rock-salt CaS [Fm-3m]; r²SCAN; conduction-band effective mass: 0.43 mₑ
Ru3Cu intermetallic [P-6m2]; GGA-PBEsol; θD^el: 481.9 K
YNiBC [P4/nmm]; r²SCAN; density of electronic states g(E) within roughly 0.2 eV on either side of the Fermi level: 0.171 states/eV per atom
Bi-I, 2 GPa; GGA-PBEsol; bulk modulus: 51 GPa; vs lab value: Bi (I, R-3m) at ambient pressure: bulk modulus 31.5 GPa
Mg2AgAu intermetallic [P4/mmm]; PET-OMAD-S (machine-learned potential); bulk modulus: 77 GPa
LiAg intermetallic [Pm-3m], at the lattice parameters of MgAg; r²SCAN; density of electronic states g(E) within roughly 0.2 eV on either side of the Fermi level: 0.281 states/eV per atom; direction-averaged Drude plasma frequency: 7.022 eV; orientation-averaged ρλ product: 11.48 10⁻¹⁶ Ω m²
ordered Sc0.5Al0.5N [P-4m2], (001)-plane biaxial strain: -0.8%; r2SCAN+rVV10; E_strained − E_unstrained: 0.985 meV atom⁻¹; mean in-plane stress (negative in compression): -1.598 GPa
GaBAsSb [R3m]; GGA-PBEsol; conduction-band effective mass: 0.29 mₑ
titanium tantalum germanide TiTaGe2 [Pmmm]; r²SCAN (remark: without LO-TO splitting); top zone-centre optical mode: 221 1/cm
CaF2 [Fm-3m]; GGA-PBEsol; aggregate compressional wave velocity VP: 6.657 km/s; aggregate shear-wave velocity VS: 3.602 km/s; θD^el: 505.0 K; vs lab value: longitudinal speed of sound 6.66 km/s (fluorite, polycrystal), transverse speed of sound 3.62 km/s (fluorite, isotropic polycrystalline average), Debye temperature 470 K (calorimetric, Debye fit near T = 0.3 theta)
AuIn2 [Fm-3m], -3% biaxial strain in the (001) plane; LDA+SOC; density of electronic states g(E) within roughly 0.2 eV on either side of the Fermi level: 0.343 states/eV per atom; mean magnitude of the group velocity on the Fermi surface: 11.00 10⁵ m/s
HfRhCoAl intermetallic [P4mm], at the lattice parameters of TiRhCoAl; GGA-PBEsol; average nearest-neighbor distance ⟨dNN⟩: 2.522 angstrom; avg. NN distance at the Hf site (14 neighbors): 2.762 angstrom
B2 AgMg [Pm-3m], 5 GPa; GGA-PBEsol; cell parameter a: 3.219 angstrom; density: 6.582 g/cc; average nearest-neighbor distance ⟨dNN⟩: 2.787 angstrom; shortest Ag–X distance (X in the first shell): 2.787 angstrom; longest Ag bond length in the first coordination shell: 2.787 angstrom; dilatation ΔV/V: -5.769 %; vs lab value: AgMg (beta', Pm-3m) at ambient pressure: density 6.05 g/cm³ (single crystal, 250 K); AgMg (Pm-3m) at ambient pressure: a = 3.313 Å (295 K)
Ga3NAs2 [I-4m2]; PET-OMAD-S (machine-learned potential); V/N: 18.3 Å3/atom
Al3AsSb2 [P3m1], +3% uniaxial strain along [0001]; LAK; computed VBM–CBM gap: 0.84 eV
calcium lead telluride Ca3PbTe4 [Pm-3m]; GGA-PBEsol; aggregate shear-wave velocity VS: 2.101 km/s; θD^el: 218.8 K
Hf2Ga intermetallic [I4/mcm]; GGA-PBEsol; cell parameter a: 6.604 angstrom; unit-cell parameter c: 5.244 angstrom; density: 12.39 g/cc; average nearest-neighbor distance ⟨dNN⟩: 2.756 angstrom; vs lab value: a = 6.686, c = 5.295 Å (Al2Cu type)
barium cadmium phosphide BaCd2P2 [P-3m1]; GGA-PBEsol; V/N: 24.8 Å3/atom
SrCaO2 [P4/mmm]; rigid-ion Morse (force field); V/N: 15.3 Å3/atom
cooperite (PtS), ε_[001] = -2.25%, uniaxial; revTPSS; conduction-band effective mass: 1.13 mₑ
nickeline (NiAs), ε_[0001] = +0.75%, uniaxial; GGA-PBEsol; cell parameter a: 3.591 angstrom; unit-cell parameter c: 4.979 angstrom; density: 7.983 g/cc; average nearest-neighbor distance ⟨dNN⟩: 2.418 angstrom; shortest Ni–X distance (X in the first shell): 2.418 angstrom; longest Ni bond length in the first coordination shell: 2.489 angstrom; vs lab value: unstrained NiAs (NiAs type, P63/mmc): a = 3.619, c = 5.049 Å; unstrained NiAs (niccolite, P63/mmc): density 7.784 g/cm³ (298 K)
cubic ZnS, under biaxial strain of +2.4% in the (001) plane, other dimensions fixed; HSE06@PBE; computed Eg^dir: 3.116 eV; vs lab value: unstrained ZnS (zincblende, F-43m): band gap 3.66 eV (300 K, direct)
NaNCO [R3m]; GGA-PBE; E_f: -0.95 eV per atom; vs lab value: formation enthalpy -405 kJ/mol (298.15 K, critically evaluated thermochemical data)
CsCl-type RuSi [Pm-3m]; PET-OMAD-S (machine-learned potential) (remark: without LO-TO splitting); top zone-centre optical mode: 241 1/cm
zinc-blende AlAs [F-43m], ε_[110] = +3%, uniaxial; GGA-PBEsol; V/N: 23.2 Å3/atom; vs lab value: unstrained AlAs (F-43m): volume 22.67 Å³/atom (diffraction)
Cu2RhPt [I4/mmm]; SevenNet-l3i5 (machine-learned potential) (remark: doubtful: it relaxed to a cell whose proportions differ from the given one's by over 8%); GH: 45.24 GPa; Hill-averaged Young's modulus: 124.8 GPa; elastic stiffness c11: 263.5 GPa; elastic stiffness c12: 130.9 GPa; elastic stiffness c13: 171.4 GPa; elastic stiffness c33: 165.2 GPa
vanadium tungsten silicide VWSi [F-43m]; PET-OMat-S (machine-learned potential); elastic stiffness c11: 122.5 GPa; elastic stiffness c12: 150.6 GPa; elastic stiffness c44: 0.74 GPa
CsCl-type AuLu, (001)-plane biaxial strain: -1.5%; PBE+D3(BJ) (remark: doubtful); E_strained − E_unstrained: 5.160 meV atom⁻¹
hcp Lu, 8 GPa; GGA-PBE; lowest zone-center optical phonon frequency (negative if imaginary): 78.72 1/cm
AlWB MAB phase; DFT-LDA; V/N: 11.3 Å3/atom
Ge-I; Tersoff (force field); V/N: 22.6 Å3/atom; vs lab value: volume 22.64 Å³/atom (298 K, diffraction)
rhombohedral TiBaO3; GGA-PBEsol (remark: doubtful); longest Ti bond length in the first coordination shell: 2.107 angstrom